Computed values

HfTa2N (P4/nmm) / HSE06 / calculated E_gap 0.00 eV
beta-Ga2O3 (C2/m) / r2SCAN, harmonic / lowest zone-center optical phonon frequency from r2SCAN (imaginary modes shown as negative) 111 cm⁻¹ / r2SCAN maximum zone-center phonon frequency without the nonanalytic correction 761 cm⁻¹ / ω_min at cell-doubling q-points (r2SCAN, negative if imaginary) 69 cm⁻¹ / r2SCAN most negative phonon frequency (0 if no imaginary modes) 0 cm⁻¹ / maximum phonon frequency (r2SCAN) 803 cm⁻¹ / ⟨ωph⟩ (r2SCAN) 393 cm⁻¹ [experimental value: highest zone-centre phonon = 766.9 cm⁻¹ (monoclinic beta, single crystal, 293 K, polarized micro-Raman)]
okayamalite (Ca2SiB2O7) / HSE06 / calculated direct band gap 7.86 eV
Nb6Pd7 (R-3m) / r2SCAN (remark: the magnetic order is undecided) / total magnetic moment per atom 0.16 μB/atom